Computed values

Ba₃HfTi₂O₉ (Pmm2) by PW91 (remark: doubtful) -> hole conductivity effective mass (directional harmonic mean) 1.253 m_e
Cu2As2O7 (C2/m) by CHGNet 0.3.0 (machine-learned potential) -> volume per atom 13.2 Å³ per atom; vs measured: Cu2As2O7 (C2/c): volume = 12.40 Å³/atom (293 K, diffraction)
Sc₂InAl₂N₅ (I4/mmm), uniaxial [001] strain of +2%, laterally clamped by GGA-PBEsol -> E_strain 4.028 meV/atom, uniaxial stress σ (positive in tension) 6.114 GPa
InGa₂As₃ (P3m1) by PET-MAD-S 1.6 (machine-learned potential) -> ΔHf -0.40 eV per atom